Simulation summary

PBEsol gives RbAgIn2Br8 (space group P-1, #2) (4 GPa) a directional harmonic mean hole mass ⟨1/mh*⟩⁻¹ of 1.496 m_0.
r²SCAN predicts that NiPS3 (space group C2/m) has a directional harmonic mean hole mass ⟨1/mh*⟩⁻¹ of 1.017 m_0 and a maximum site-projected spin moment of 1.357 Bohr magnetons. Measurements on it find an ordered moment of 1.05 μB (monoclinic layered honeycomb, for Ni, quoted from earlier experiment).
PBEsol gives La2GeSiO7 (space group Cm, #8) a directional harmonic mean hole mass ⟨1/mh*⟩⁻¹ of 1.504 m_0.
r²SCAN predicts that AlB3N2P2 (space group P3m1) has a directional harmonic mean hole mass ⟨1/mh*⟩⁻¹ of 0.372 m_0.
PBE predicts that C5Ge3Si2 (space group Cm, #8) has a directional harmonic mean hole mass ⟨1/mh*⟩⁻¹ of 0.372 m_0.
PBE+D3(BJ) predicts that KAgO (space group I4/mmm, #139) has a directional harmonic mean hole mass ⟨1/mh*⟩⁻¹ of 2.915 m_0.
GFN1-xTB (tight binding) gives W4S5Se3 (space group Cm, #8) (uniaxial [001] strain of +0.5%) (remark: doubtful) a directional harmonic mean hole mass ⟨1/mh*⟩⁻¹ of 1.268 m_0.
r²SCAN gives MgZn3O4 (space group P3m1, #156) (ε_biax = +1% in the (0001) plane) a directional harmonic mean hole mass ⟨1/mh*⟩⁻¹ of 0.760 m_0, a strain-induced change in total energy of 1.635 meV per atom and a direction-averaged in-plane stress σip (positive for tension) of 2.187 GPa.